formula & space group & system & theory & remark & result & experiment \\
\hline
InAl$_5$P$_3$As$_3$ & Cm, no. 8 & - & MACE-MPA-0 (machine-learned potential) & - & shear modulus (Hill average) 35.72 GPa; Young's modulus (Hill average) 93.85 GPa & - \\
MgZnO2 & R-3m & (11-20) surface, 6.0 Å film & PBEsol & - & surface energy 1.85 J/m2 & - \\
HfTiO4 & Pmc21 & - & PBEsol & - & volume 18.3 Å³/atom & - \\
(110) chalcopyrite TlCuSe$_2$ surface & - & 6.2 Å film & PBE+D3(BJ) & - & calculated smallest direct gap 0.241 eV & - \\
AlIn$_2$P$_3$ & P3m1, no. 156 & neutral vacant In site (site 1 of 2), 24-atom cell & PBE & - & mean outward shift of the defect site's first shell of neighbours -0.233 Å; largest shift of a host atom 0.240 Å & - \\
Sn$_3$Pt$_2$ & P6$_3$/mmc, no. 194 & - & PBEsol & - & lattice constant a 4.355 Å; lattice constant c 13.00 Å & a = 4.34, c = 12.96 Å (D5_b (Sn3Pt2 type)) \\
zinc-blende CdSe & F-43m & (110) surface, 10.8 Å film & LDA & - & calculated band gap 1.31 eV & bulk CdSe (sphalerite, F-43m): band gap 1.7 eV (300 K, direct) \\
Ni3GaN & Pm-3m & - & PBE & - & density of states within about 0.4 eV of the Fermi level 0.516 states/eV per atom & - \\
(100) MoW$_2$Ge$_2$Si$_4$ surface & Fmm2, no. 42 & 4.6 Å film & r2SCAN & - & mean distance to the nearest neighbour 2.538 Å; distance between the film's outermost nuclei 3.142 Å; shortest distance between two atoms 2.448 Å & - \\
Si$_4$C$_3$Ge & Amm2, no. 38 & - & r2SCAN & - & lattice constant a 3.198 Å; lattice constant b 6.667 Å; lattice constant c 9.454 Å & - \\
(110) CsCl-type RhMg surface & - & 6.6 Å film & PBE & - & density of states within about 0.2 eV of the Fermi level 0.948 states/eV per atom & - \\
Ga3AlP2As2 & R3m & - & PET-OMat-S (machine-learned potential) & - & formation energy -0.40 eV/atom & - \\
CsAg3Cl4 & Pm-3m & - & PBEsol & - & elastic Debye temperature 156.8 K & - \\
(11-20) SnGeSeTe surface & R3m, no. 160 & 8.4 Å film & PBE & - & electron affinity 3.97 eV & - \\
MgZnSe2 & R3m & - & PBEsol & - & elastic constant C13 35.93 GPa; elastic constant C33 97.31 GPa; elastic constant C44 15.92 GPa & - \\
BiSbTe$_3$ & R3m, no. 160 & - & PET-MAD-S 1.6+D3(BJ) (machine-learned potential) & - & volume 33.9 Å³/atom & - \\
TiSi$_2$C$_3$ & P3m1, no. 156 & Ti-site Hf (site 1 of 2), 1 in 8 & PBEsol & - & substitution energy 0.46 eV & - \\
InAl$_3$P$_2$Sb$_2$ & Cm, no. 8 & - & PBE & - & lattice constant a 13.98 Å; lattice constant b 4.224 Å; lattice constant c 7.296 Å; density 3.920 g/cm³; mean distance to the nearest neighbour 2.491 Å; β of the conventional cell 99.73 ° & - \\
Nb2As3P & Cm & - & PBEsol & - & bulk modulus 143 GPa & - \\
(100) ordered Ba$_{0.5}$Sr$_{0.5}$F$_2$ surface & Pmn2$_1$, no. 31 & 6.0 Å film & PBE & - & ionization energy 7.22 eV & - \\
Ge$_2$SiN$_4$ & R3m, no. 160 & Ge-site Sb (4-fold site), 1 in 8 & PBEsol & - & substitution energy 3.33 eV & - \\
cubic ZrN & - & N-site C, 12.5% C & r2SCAN & - & density of states within about 0.4 eV of the Fermi level 0.305 states/eV per atom & - \\
In3Al2As5 & Cm & P substituting for As (site 2 of 5), 1 in 15 & PBE0@PBE & - & calculated widest gap near the Fermi level 1.780 eV; calculated gap between filled and empty levels 1.780 eV & - \\
Pd6Si2Ge & P3 & - & PBE & - & density of states within about 0.4 eV of the Fermi level 0.211 states/eV per atom & - \\
TaW5Nb2C6 & Pm & - & PBEsol & - & calculated band gap 0.00 eV & - \\
(10-10) wurtzite InP surface & - & 7.3 Å film & HSE06@PBE & - & calculated smallest direct gap 1.742 eV & InP (P63mc): band gap 1.42 eV (nanostructure, 300 K, photoluminescence) \\
Ta$_2$BaO$_6$ & Pbam, no. 55 & O-site Cl (site 2 of 3), 8.33% Cl & PBEsol & - & lattice constant a 6.133 Å; lattice constant b 11.14 Å; lattice constant c 3.936 Å; mean distance from the doped site to its 2 nearest neighbours 2.556 Å; change in volume per atom 8.143 % & - \\
Ga3P2Bi & I-4m2 & neutral Ga interstitial, 30-atom cell, from the pure elements & PBEsol+D3(BJ) & doubtful: it includes the strain energy of another functional's geometry & formation energy 1.08 eV & - \\
BaSr2Sn3O9 & P-3m1 & - & PBE & doubtful: the cell and its end members may not have kept one structure & energy of mixing from BaSnO3 and SrSnO3 in the Pm-3m structure 1.069 meV/atom & - \\
Hf2ZrTiN4 & P2/m & Sn substituting for Ti, 1 in 4 & PBE & - & density of states within about 0.4 eV of the Fermi level 0.375 states/eV per atom & - \\
SrPbHfRuO6 & Pmmm & - & MACE-MPA-0 (machine-learned potential) & - & formation energy -2.29 eV/atom & - \\
(11-20) AlMg$_4$Sb surface & R-3m, no. 166 & 7.0 Å film & PBEsol & - & mean distance to the nearest neighbour 2.783 Å; distance between the film's outermost nuclei 5.062 Å; shortest distance between two atoms 2.695 Å & - \\